{"compound": "CuAgNa2Te2", "space_group": "P-6m2, no. 187", "method": "DFT (PBEsol)", "remark": "without LO-TO splitting", "highest Γ-point phonon frequency [1/cm]": 186}
{"compound": "tetragonal Fe2B", "space_group": "I4/mcm", "system": "at 4 GPa", "experiment": "Fe2B (tetragonal CuAl2-type, I4/mcm) at ambient pressure: ordered moment = 1.9 μB (for Fe)", "method": "HSE06 hybrid DFT", "DOS within ~0.2 eV of E_F [states/eV per atom]": 0.246, "degree of spin polarisation around E_F [%]": 0.13, "highest spin moment of any atom [μB]": 2.811}
{"compound": "TaInSr2O6", "space_group": "C2/m, no. 12", "system": "on the lattice of Sr2GaTaO6", "experiment": "unstrained TaInSr2O6 (P21/c): band gap = 3.84 eV (powder, diffuse reflectance)", "method": "DD-r²SCANH+SOC", "calculated min. direct gap [eV]": 7.291}
{"compound": "RuNbTa2", "space_group": "Fm-3m, no. 225", "method": "DFT (PBEsol)", "DOS within ~0.2 eV of E_F [states/eV per atom]": 0.607, "average v_F [10⁵ m/s]": 4.903, "G_Hill [GPa]": 100.4, "Young's modulus (Voigt–Reuss–Hill average) [GPa]": 264.3, "c11 [GPa]": 410.5, "c12 [GPa]": 154.3}
{"compound": "Ga7P3As2Sb2", "space_group": "R3m", "system": "+1.2% shear strain between [11-20] and [0001]", "method": "r2SCAN meta-GGA", "E(ε) − E(0) [meV atom⁻¹]": 0.414, "shear stress [GPa]": 0.475}
{"compound": "BaMg", "space_group": "Pmma", "method": "r2SCAN meta-GGA", "DOS within ~0.4 eV of E_F [states/eV per atom]": 0.949}
{"compound": "CdK2SiSe4", "space_group": "I-42m, no. 121", "method": "BEEF-vdW", "c13 [GPa]": 8.40, "c33 [GPa]": 67.73, "c44 [GPa]": 7.94, "Poisson's ratio (Voigt–Reuss–Hill average)": 0.276, "longitudinal sound velocity v_l (polycrystalline) [km/s]": 3.075, "polycrystalline transverse sound velocity [km/s]": 1.712}
{"compound": "BaSnO3", "space_group": "C2/m", "experiment": "BaSnO3 (perovskite, Pm-3m): band gap = 3.1 eV", "method": "r²SCAN+rVV10", "calculated band-gap energy [eV]": 2.78}
{"compound": "Rb2SeI4", "space_group": "I4/mmm, no. 139", "method": "SevenNet-0 (machine-learned potential)", "c44 [GPa]": 3.67, "Poisson's ratio (Voigt–Reuss–Hill average)": 0.310, "longitudinal sound velocity v_l (polycrystalline) [km/s]": 1.757, "polycrystalline transverse sound velocity [km/s]": 0.921, "θ_D from elastic constants [K]": 83.69}
{"compound": "Rb4HClBr2", "space_group": "P2/m, no. 10", "method": "optB88-vdW", "G_Hill [GPa]": 7.88, "Young's modulus (Voigt–Reuss–Hill average) [GPa]": 20.16, "Poisson's ratio (Voigt–Reuss–Hill average)": 0.279, "longitudinal sound velocity v_l (polycrystalline) [km/s]": 2.895, "polycrystalline transverse sound velocity [km/s]": 1.603}
{"compound": "magnesium cyanamide", "space_group": "R-3m, no. 166", "system": "-1% biaxial strain in the (11-20) plane", "method": "PBE0", "calculated min. direct gap [eV]": 6.610}
{"compound": "Sn3Ge2SiN8", "space_group": "R3m", "method": "DFT-LDA", "calculated band-gap energy [eV]": 0.80}
{"compound": "Al2Mg2Te4Se", "space_group": "P-3m1, no. 164", "system": "-1% uniaxial strain along [1-100]", "method": "HSE06+D3", "calculated band-gap energy [eV]": 1.45}
{"compound": "MgNaAs", "space_group": "P-6m2, no. 187", "method": "DFT (PBEsol)", "E_f [eV per atom]": -0.41}
{"compound": "RhZnScO4", "space_group": "Imma, no. 74", "system": "-0.75% biaxial strain in the (100) plane", "method": "MACE-MPA-0 (machine-learned potential)", "E(ε) − E(0) [meV atom⁻¹]": 0.906, "avg. in-plane stress (+ = tension) [GPa]": -1.649}
{"compound": "MgRbAsBr5Cl", "space_group": "P1, no. 1", "method": "DFT-LDA", "alloy formation enthalpy from the P312 parent compounds RbMgAsCl6 and RbMgAsBr6 [meV atom⁻¹]": -1.448}
{"compound": "TiLa2SrO6", "space_group": "R-3, no. 148", "method": "DFT (PBEsol)", "lowest q = 0 optical phonon frequency ν_opt (minus sign if imaginary) [1/cm]": 111.0, "mean high-frequency relative permittivity": 5.061, "lattice thermal conductivity at 300 K, averaged over x, y and z [W/(m K)]": 2.352, "κ_L (⊥ c, 300 K) [W/(m K)]": 2.423, "c-axis component of the lattice thermal conductivity tensor at 300 K [W/(m K)]": 2.210, "directionally averaged lattice thermal conductivity at 300 K without isotope scattering [W/(m K)]": 2.352}
{"compound": "Ca2Mn4PbGe3", "space_group": "Amm2", "system": "on the lattice of Ba2Mn4PbGe3", "method": "PET-OMat-S (machine-learned potential)", "remark": "doubtful: it relaxed to a cell whose proportions differ from the given one's by over 8%", "lowest q = 0 optical phonon frequency ν_opt (minus sign if imaginary) [1/cm]": 44.03}
{"compound": "TlLiRb2I4", "space_group": "P2/m, no. 10", "method": "DFT (PBEsol)", "remark": "doubtful: two programs disagree under PBEsol", "lowest q = 0 optical phonon frequency ν_opt (minus sign if imaginary) [1/cm]": -56.06}
{"compound": "AgLiCl2", "space_group": "I-42d, no. 122", "method": "TASK", "electron band mass [m₀]": 0.55}
{"compound": "AuIrSe2", "space_group": "R-3m", "method": "PET-OMAD-S (machine-learned potential)", "remark": "without LO-TO splitting", "highest Γ-point phonon frequency [1/cm]": 282}
{"compound": "AlGaPd", "space_group": "F-43m, no. 216", "method": "DFT (PBEsol)", "c44 [GPa]": 32.29, "isotropically averaged Drude plasma energy [eV]": 8.527, "⟨ρλ⟩ (orientational average) [10⁻¹⁶ Ω m²]": 7.788, "Poisson's ratio (Voigt–Reuss–Hill average)": 0.395, "longitudinal sound velocity v_l (polycrystalline) [km/s]": 4.816, "polycrystalline transverse sound velocity [km/s]": 2.005}
{"compound": "ZnK2RbCsAs2", "space_group": "R3m, no. 160", "method": "MACE-MPA-0 (machine-learned potential)", "c44 [GPa]": 3.86, "Poisson's ratio (Voigt–Reuss–Hill average)": 0.296, "longitudinal sound velocity v_l (polycrystalline) [km/s]": 2.643, "polycrystalline transverse sound velocity [km/s]": 1.424, "θ_D from elastic constants [K]": 136.5}
{"compound": "Al3PtRh2", "space_group": "P4/mmm, no. 123", "method": "PET-OMAD-S (machine-learned potential)", "cell volume per atom [Å³ per atom]": 13.5}